Computed values

W2S3Se (#156) | HSE | computed widest gap near the Fermi level 1.406 eV | computed gap between filled and empty levels 1.406 eV
Ge4Si3C (#160), As_Ge center (site 2 of 4), on 1 of 16 sublattice sites | GFN1-xTB (tight binding) | density of states within about 0.4 eV of the Fermi level 0.163 states/eV per atom
FePd (R-3m), (11-20) surface, 9.5 Å film | GGA-PBE (remark: doubtful: differences from other cells or methods may come from unequal k-meshes, smearings or other settings) | largest spin moment on one atom 3.031 μB
wurtzite beryllium oxide | GGA-PBEsol | computed band gap 7.3 eV [measured: band gap = 10.5 eV (300 K, average over anisotropy)]
millerite (NiS) (R3m), (11-20) surface, 18.8 Å film | r²SCAN | density of states within about 0.2 eV of the Fermi level 0.386 states/eV per atom
NaLiO (P63/mmc), neutral Li vacancy, 24-atom cell | GGA-PBE (remark: doubtful: the moment doesn't fit the electron count, so bands are partly filled on this k-mesh) | net spin moment of the cell 0.884 μB | largest spin moment on one atom 0.240 μB
rhombohedral lanthanum oxyfluoride (#166) | r²SCAN | energy of formation -4.2 eV per atom [measured: formation enthalpy = -1211 kJ/mol, or -4.184 eV/atom (powder, 298 K, oxide melt drop solution calorimetry)]
PdSe2 (Pa-3), Ag substituting for Pd, 1 in 8 | PW91 (remark: doubtful: it includes the strain energy of another functional's geometry) | substitution energy 0.5 eV
PbSi3Ge2Sn2 (#42) | PW91 | density of states within about 0.4 eV of the Fermi level 0.092 states/eV per atom
CdZn3S3Se (#8), neutral Zn_Cd center, 32-atom supercell, +1.6% in-plane biaxial strain, (001)-oriented in the ordered crystal's frame, pure-element reservoirs | BLYP+D3 (remark: doubtful: it includes the strain energy of another functional's geometry) | defect formation energy -0.1 eV
HfZr2N3 (#164), neutral V_Hf center, 36-atom supercell, referenced to the pure elements | PET-OMat-S (machine-learned potential) | defect formation energy 2.8 eV
Sc4AlN5(100) slab (#12), 4.5-Å-thick slab | GGA-PBE | work function 3.5 eV